crystal & symmetry & system & theory & remark & result & experimental value \\
\hline
rhombohedral VTiO$_{3}$ & No. 155 & - & HSE06 hybrid DFT & - & calculated widest gap near the Fermi level 1.100 eV; calculated gap between filled and empty levels 1.100 eV; largest spin moment on one atom 2.011 μB & - \\
triclinic GaRb$_{3}$F$_{6}$ & No. 2 & - & r2SCAN+rVV10 & - & calculated widest gap near the Fermi level 6.729 eV; calculated gap between filled and empty levels 6.729 eV & - \\
Sc2C3N6 & R-3c & Ga substituting for C, 1 in 12 & DD-RSH-CAM & - & calculated widest gap near the Fermi level 3.475 eV; calculated gap between filled and empty levels 1.520 eV; net spin moment of the cell 1 μB; largest spin moment on one atom 0.388 μB & - \\
trigonal TiSi$_{2}$C$_{3}$ & No. 156 & Si$_{C}^{0}$ (next to 1 Si and 3 Ti), periodic cell with 54 atoms & TASK & - & calculated widest gap near the Fermi level 1.273 eV; calculated gap between filled and empty levels 1.273 eV & - \\
rhombohedral OsFrF$_{6}$ & No. 148 & - & HSE06 hybrid DFT & - & calculated widest gap near the Fermi level 3.709 eV; calculated gap between filled and empty levels 3.709 eV; largest spin moment on one atom 1.744 μB & - \\
cubic ZnO$_{2}$ & - & Re$_{Zn}$, on 1 of 8 sublattice sites & WC & - & calculated widest gap near the Fermi level 0.842 eV; calculated gap between filled and empty levels 0.000 eV & ZnO2 (Pa-3): band gap 4.5 eV (nanostructure, optical measurement) \\
Cs5Nb2S4Cl9 & Immm & V substituting for Nb, 1 in 4 & HISS & - & calculated widest gap near the Fermi level 2.904 eV; calculated gap between filled and empty levels 2.904 eV & - \\
chalcopyrite CdGeP2 & I-42d & Ca substituting for Cd, 1 in 8 & HSE06 hybrid DFT & - & calculated widest gap near the Fermi level 1.719 eV; calculated gap between filled and empty levels 1.719 eV & undoped CdGeP2 (I-42d): band gap 1.72 eV \\
MgCdS2 & R3m & neutral Mg interstitial, 32-atom cell & LAK & - & calculated widest gap near the Fermi level 1.589 eV; calculated gap between filled and empty levels 0.593 eV & - \\
ferropseudobrookite (Ti$_{2}$FeO$_{5}$) & - & - & HSE06 hybrid DFT & doubtful & calculated widest gap near the Fermi level 1.739 eV & - \\
tetragonal NbRbAsO$_{5}$Cl & No. 129 & Zr$_{Nb}$, on 1 of 4 sublattice sites & HISS & - & calculated widest gap near the Fermi level 3.673 eV; calculated gap between filled and empty levels 3.673 eV; net spin moment of the cell 1 μB; largest spin moment on one atom 0.473 μB & - \\
W3MoSe2Te6 & P3m1 & - & HSE06 hybrid DFT & - & calculated widest gap near the Fermi level 0.705 eV; calculated gap between filled and empty levels 0.705 eV & - \\
cubic Cs$_{3}$TeO$_{4}$F & No. 215 & - & DD-r2SCANH & - & calculated widest gap near the Fermi level 7.597 eV; calculated gap between filled and empty levels 7.597 eV & - \\
Sr2LaTaO6 & P21/c & neutral Ta-on-La antisite, 40-atom cell & HSE06 hybrid DFT & doubtful: the moment doesn't fit the electron count, so bands are partly filled on this k-mesh & calculated widest gap near the Fermi level 3.599 eV; calculated gap between filled and empty levels 0.000 eV; net spin moment of the cell 1.5 μB; largest spin moment on one atom 0.519 μB & - \\
RbVN2 & Fd-3m & - & r2SCAN0 & - & calculated widest gap near the Fermi level 2.172 eV; calculated gap between filled and empty levels 2.172 eV & - \\
tetragonal Sc$_{2}$Ba$_{2}$O$_{5}$ & No. 123 & Ti$_{Sc}$, on 1 of 8 sublattice sites & DSH & - & calculated widest gap near the Fermi level 2.770 eV; calculated gap between filled and empty levels 0.000 eV & - \\
orthorhombic AlGaScN$_{3}$ & No. 36 & V$_{Sc}^{0}$, periodic cell with 24 atoms & DD-r2SCANH & - & calculated widest gap near the Fermi level 1.846 eV; calculated gap between filled and empty levels 0.428 eV; net spin moment of the cell 3 μB; largest spin moment on one atom 1.007 μB & - \\
monoclinic TiCaF$_{5}$ & No. 15 & - & HSE06 hybrid DFT & - & calculated widest gap near the Fermi level 4.476 eV; calculated gap between filled and empty levels 3.304 eV; largest spin moment on one atom 0.763 μB & - \\
alpha-cristobalite SiO$_{2}$ & - & C$_{O}$, 6.25% C substitution & DFT (PBEsol) & doubtful & calculated widest gap near the Fermi level 2.398 eV & undoped SiO2 (hexagonal, P3121): band gap 8.9 eV (direct) \\
monoclinic WBa$_{3}$O$_{6}$ & No. 12 & - & DD-r2SCANH & - & calculated widest gap near the Fermi level 4.954 eV; calculated gap between filled and empty levels 4.954 eV & - \\
orthorhombic Ti$_{2}$HfGeO$_{8}$ & No. 25 & F$_{O}$ (site 6 of 8), on 1 of 32 sublattice sites & HSE06 hybrid DFT & - & calculated widest gap near the Fermi level 3.719 eV; calculated gap between filled and empty levels 0.000 eV & - \\
chalcopyrite AlAgS$_{2}$ & - & Mo$_{Al}$, on 1 of 10 sublattice sites & DFT-LDA & doubtful & calculated widest gap near the Fermi level 1.211 eV & undoped AlAgS2 (chalcopyrite, I-42d): band gap 3.13 eV \\
monoclinic La$_{2}$Se$_{3}$ & No. 11 & V$_{Se}^{0}$ (6-fold site), periodic cell with 30 atoms & HSE06 hybrid DFT & doubtful: a label or description may not fit the structure that was computed & calculated widest gap near the Fermi level 1.238 eV & undoped La2Se3 (I-43d): band gap 2.3 eV \\
hexagonal Sr$_{3}$BSbO$_{3}$ & No. 194 & P$_{Sb}$, on 1 of 6 sublattice sites & DD-r2SCANH & - & calculated widest gap near the Fermi level 3.605 eV; calculated gap between filled and empty levels 3.605 eV & - \\